Q: What does r2SCAN+D3(BJ) give for neutral Se on the Ga site (site 2 of 2) in γ-gallium selenide (-1% biaxial (0001) strain, 28-atom supercell, Ga-rich conditions) (remark: doubtful: it includes the strain energy of another functional's geometry)?
A: The E_f is 4.7 eV.

Q: What does DFT (r2SCAN) give for a (112̄0)-oriented C₃TaW₂ surface (P6̄m2) (thickness t = 7.3 Å) (remark: doubtful: it includes the strain energy of another functional's geometry)?
A: The specific surface energy is 3.6 J m⁻².

Q: What does DFT (PBE) give for ordered CrAs₀.₅Sb₀.₅ (P6̄m2)?
A: The lattice parameter a is 3.805 Å, the lattice parameter c is 5.864 Å, the crystallographic density D_x is 6.790 g/cm³, the average nearest-neighbor distance is 2.615 Å and the closest atom–atom distance is 2.588 Å.

Task: estimate the hybrid DFT (HSE06) result for a (112̄0)-oriented CSSiZn surface (R3m) (thickness t = 9.9 Å).
Answer: calculated bandgap energy 1.9 eV

Task: estimate the DFT-LDA result for a (311) film of gold (Au) (approx. thickness 9 Å, Pt instead of the outermost Au).
Answer: density of states N(E) averaged over approximately E_F ± 0.2 eV 0.577 states/eV per atom

Q: What does hybrid DFT (HSE06) give for TiSiO4 (Pmc21)?
A: The calculated bandgap energy is 5.5 eV.

Q: What does PBE+D3(BJ) give for a sheet of 6H-CdI2 (P3m1) (2 layers)?
A: The cleavage energy E_cl is 0.2 J m⁻².

In experiments on the (0001) surface of Zn (P63/mmc), the surface energy is 0.575 J/m² (hcp, single crystal, (0001) face, cleavage).
Q: What does MACE-MPA-0 (machine-learned potential) give for a (0001)-oriented hcp zinc surface (P6₃/mmc) (thickness t = 4.9 Å)?
A: The specific surface energy is 0.4 J m⁻².

As measured, Y2Si2O7 (C2/m) has a volume of 12.92 Å³/atom (280 K, diffraction).
Task: estimate the DFT (PBE) result for thortveitite-type yttrium disilicate.
Answer: cell volume per atom 13 A^3/atom

Task: estimate the r2SCAN+rVV10 result for a Sn atom occupying a Ga lattice site (site 2 of 4) in Ga₆NP₅ (Cm) (1 in every 18 substituted).
Answer: energy of substitution 1.2 eV

Task: estimate the DFT-LDA result for a (112̄0)-oriented LaY surface (P6̄m2) (thickness t = 10.7 Å).
Answer: specific surface energy 1.0 J m⁻²

Q: What does AM05 give for B₄C₂Ni₄ThY (Cmmm) (remark: doubtful: it includes the strain energy of another functional's geometry)?
A: The excess enthalpy over a mechanical mixture of I4/mmm ThNi₂B₂C and I4/mmm YNi₂B₂C is 8.278 meV atom⁻¹.

Task: estimate the DFT (PBEsol) result for a neutral H interstitial in fluorite-type SrCl2 (Fm-3m) (24-atom cell, Sr-rich).
Answer: E_f 2.2 eV

Task: estimate the DFT (PBE) result for a sheet of ordered GeTe₀.₆₂₅Se₀.₃₇₅.
Answer: electron affinity (EA) 3.4 eV

Q: What does MACE-MPA-0 (machine-learned potential) give for a sheet of CoSe (P4/nmm) (1 layer) (remark: doubtful: it includes the strain energy of another functional's geometry)?
A: The E_form is -0.3 eV per atom.

Measurements on undoped Bi4GeTe7 (P-3m1) find a band gap of 0.21 eV (powder, temperature dependence of resistivity in the intrinsic region).
Q: What does PBE0@PBE give for neutral interstitial Te in Bi₄GeTe₇ (P3̄m1) (supercell of 36 atoms)?
A: The calculated largest energy gap near the Fermi level is 1.227 eV and the calculated HOMO-LUMO gap is 1.227 eV.

Task: estimate the rSCAN result for Ge₂Pt₆Si (P6̄) (remark: doubtful: it includes the strain energy of another functional's geometry).
Answer: E_form -0.4 eV per atom

Task: estimate the DFT (r2SCAN) result for a neutral Nb vacancy in F₆NbZr (Fm3̄m) (supercell of 32 atoms).
Answer: average displacement of first-nearest-neighbor atoms away from the defect site 0.143 Å and maximum change in position of a host atom 0.143 Å

Task: estimate the PBE+D3(BJ) result for Cl substituting for S (next to 3 Mo) in TaMoS4 (P-6m2) (25% Cl).
Answer: lattice parameter a 3.229 Å, lattice parameter c 12.12 Å, ⟨d_NN⟩ (dopant site, 3-fold coordination) 2.551 Å and relative change in mean atomic volume 1.128 %

Experiment gives the (110) surface of Cu (Fm-3m) a work function of 4.7 eV (fcc, (110) face).
Task: estimate the DFT (PBEsol) result for a (110) slab of copper (Cu) (thickness t = 5.0 Å).
Answer: E_vac − E_F 4.6 eV

Task: estimate the DFT (r2SCAN) result for a (010)-oriented ordered Sn₀.₅Si₀.₅O₂ surface (Pc) (thickness t = 10.7 Å).
Answer: calculated min. direct gap 3.459 eV

Experiment gives GeTe4Zr (Cmc21) a volume of 29.04 Å³/atom (150 K, diffraction).
Task: estimate the SevenNet-l3i5 (machine-learned potential) result for GeTe₄Zr (Cmc2₁).
Answer: cell volume per atom 32 A^3/atom

Task: estimate the optB86b-vdW result for the (001) surface of CdO (Fm-3m) (4.8 Å film) (remark: doubtful).
Answer: E_vac − E_F 5.2 eV

Q: What does DFT (PBEsol) give for Al on a lattice site in hcp cadmium (1 in every 36 substituted)?
A: The density of states N(E) averaged over approximately E_F ± 0.4 eV is 0.239 states/eV per atom.